Simulation summary

At the r²SCAN+U level, CrO6Sr2W [#14] shows a largest atomic moment of 2.31 μB, a magnetisation of 0.19 T and a lead of parallel spins over the best other order of -89 meV per magnetic atom.
According to r2SCAN, SrTi2Ge2 [I4/mmm] has a largest atomic moment of 0.70 μB, a magnetisation of 0.00 T, a size of the spin polarisation at Fermi level of 0.0 % and a lead of parallel spins over the best other order of -5 meV per magnetic atom.
At the r2SCAN level, F6PtYb [#148] shows a largest atomic moment of 0.77 μB and a magnetisation of 0.00 T.
At the r²SCAN+U level, MnMoO4F2 [P1] shows a largest atomic moment of 2.46 μB, a magnetisation of 0.00 T and a lead of parallel spins over the best other order of -7 meV per magnetic atom.
At the r²SCAN+rVV10 level, Cl6CuPdTl2 [#4] (remark: the magnetic order is undecided) shows a largest atomic moment of 0.57 μB, a magnetisation of 0.05 T and a lead of parallel spins over the best other order of 0.0 meV per magnetic atom.
At the PBE level, ClMn2N [#166] shows a largest atomic moment of 3.45 μB, a magnetisation of 0.00 T and a lead of parallel spins over the best other order of -357.3 meV per magnetic atom.
At the r2SCAN level, Be2Co2Zr [#139] shows a largest atomic moment of 1.48 μB, a magnetisation of 0.00 T, a size of the spin polarisation at Fermi level of 0.0 % and a lead of parallel spins over the best other order of -21 meV per magnetic atom.
According to r2SCAN, Mn5Ge3C [P63/mcm] has a largest atomic moment of 2.77 μB, a magnetisation of 1.38 T and a size of the spin polarisation at Fermi level of 7 %.
At the r²SCAN+rVV10 level, BaCr2IO3 [#11] shows a largest atomic moment of 2.97 μB, a magnetisation of 0.03 T, a size of the spin polarisation at Fermi level of 42 % and a lead of parallel spins over the best other order of -98 meV per magnetic atom.
According to r²SCAN+U, F6KMnV [#74] has a largest atomic moment of 4.21 μB, a magnetisation of 0.00 T and a lead of parallel spins over the best other order of -5 meV per magnetic atom.
At the r²SCAN+U+rVV10 level, AgCl6Cs2Mn [#123] shows a largest atomic moment of 4.19 μB, a magnetisation of 0.18 T, a size of the spin polarisation at Fermi level of 58 % and a lead of parallel spins over the best other order of 21 meV per magnetic atom.
At the r²SCAN+U level, MnV2O7 [P21/c] shows a largest atomic moment of 2.49 μB, a magnetisation of 0.00 T and a lead of parallel spins over the best other order of -5 meV per magnetic atom.
At the r2SCAN level, Fe3GaN [#166] shows a largest atomic moment of 2.22 μB, a magnetisation of 0.00 T, a size of the spin polarisation at Fermi level of 0.0 % and a lead of parallel spins over the best other order of -14 meV per magnetic atom.
At the PBE level, lithium cuprate [#71] shows a largest atomic moment of 0.55 μB, a magnetisation of 0.00 T and a lead of parallel spins over the best other order of -16 meV per magnetic atom. Experimentally, it has an ordered moment of 0.92 μB (for Cu, very low temperature) and a saturation moment per atom of 0.198 μB (single crystal, in a saturating field, 1.45 K, pulsed-field magnetization to 60 T).
According to r2SCAN, Hg2CoSe3 [P-4m2] has a largest atomic moment of 2.33 μB, a magnetisation of 0.00 T and a lead of parallel spins over the best other order of -117 meV per magnetic atom.
At the r2SCAN level, BaCoF4 [#36] shows a largest atomic moment of 2.54 μB, a magnetisation of 0.00 T and a lead of parallel spins over the best other order of -46 meV per magnetic atom. Experimentally, it has an ordered moment of 3.4 μB (for Co, 4.7 K).
At the r2SCAN level, Co3N4Nb [#215] shows a largest atomic moment of 1.87 μB, a magnetisation of 0.27 T, a size of the spin polarisation at Fermi level of 71 % and a lead of parallel spins over the best other order of -131 meV per magnetic atom.
At the PBE level, Mg2MnAs2 [Ibam] shows a largest atomic moment of 2.94 μB, a magnetisation of 0.00 T, a size of the spin polarisation at Fermi level of 0.0 % and a lead of parallel spins over the best other order of -323 meV per magnetic atom.
At the r2SCAN level, RaCuSi2O6 [P4/mmm] shows a largest atomic moment of 0.67 μB, a magnetisation of 0.00 T and a lead of parallel spins over the best other order of -8 meV per magnetic atom.
According to r²SCAN+U, MnGeO2 [C2/c] has a largest atomic moment of 4.04 μB, a magnetisation of 0.00 T and a lead of parallel spins over the best other order of -25 meV per magnetic atom.
At the r2SCAN level, B2Co3Tb [#191] (remark: 4f moments left out) shows a largest atomic moment of 0.62 μB, a magnetisation of 0.00 T, a size of the spin polarisation at Fermi level of 0.0 % and a lead of parallel spins over the best other order of -17 meV per magnetic atom. Experiment gives it an ordered moment of 5.4 μB (for Tb, neutron scattering) and a saturation moment per atom of 1.03 μB.
According to r²SCAN+U, Cr3F7 [#12] has a largest atomic moment of 2.92 μB, a magnetisation of 0.00 T and a lead of parallel spins over the best other order of -56.1 meV per magnetic atom.
At the r2SCAN level, CrNp2VO6 [P21/c] shows a largest atomic moment of 3.27 μB, a magnetisation of 0.70 T and a lead of parallel spins over the best other order of -61 meV per magnetic atom.
At the PBE level, FeMn2O6Sb [#146] shows a largest atomic moment of 3.90 μB, a magnetisation of 0.51 T and a lead of parallel spins over the best other order of -265 meV per magnetic atom. When FeMn2O6Sb (ilmenite-type, Fe/Sb disordered, R-3) is measured, the saturation moment per atom is 0.435 μB (ceramic, 10 K, SQUID magnetometry).